chalcopyrite AlCuTe2 by the RPA on formation and cohesion (on r2SCAN's orbitals) => formation energy by the RPA -0.52 eV per atom, cohesive energy by the RPA 3.25 eV per atom
In2Ir in Fm-3m, cubic by the RPA on formation and cohesion (on r2SCAN's orbitals) => formation energy by the RPA -0.22 eV per atom, cohesive energy by the RPA 4.28 eV per atom
YPt in Cmcm by the RPA on formation and cohesion (on r2SCAN's orbitals) => formation energy by the RPA -1.30 eV per atom, cohesive energy by the RPA 6.23 eV per atom; vs measured: YPt (Pnma): formation enthalpy -208 kJ/mol (powder, direct synthesis calorimetry at 1473 K)
Ga2Y in P6/mmm, hexagonal by the RPA on formation and cohesion (on r2SCAN's orbitals) => formation energy by the RPA -0.74 eV per atom, cohesive energy by the RPA 3.98 eV per atom; vs measured: formation enthalpy -204 kJ/mol (give or take 0.024, by direct synthesis calorimetry)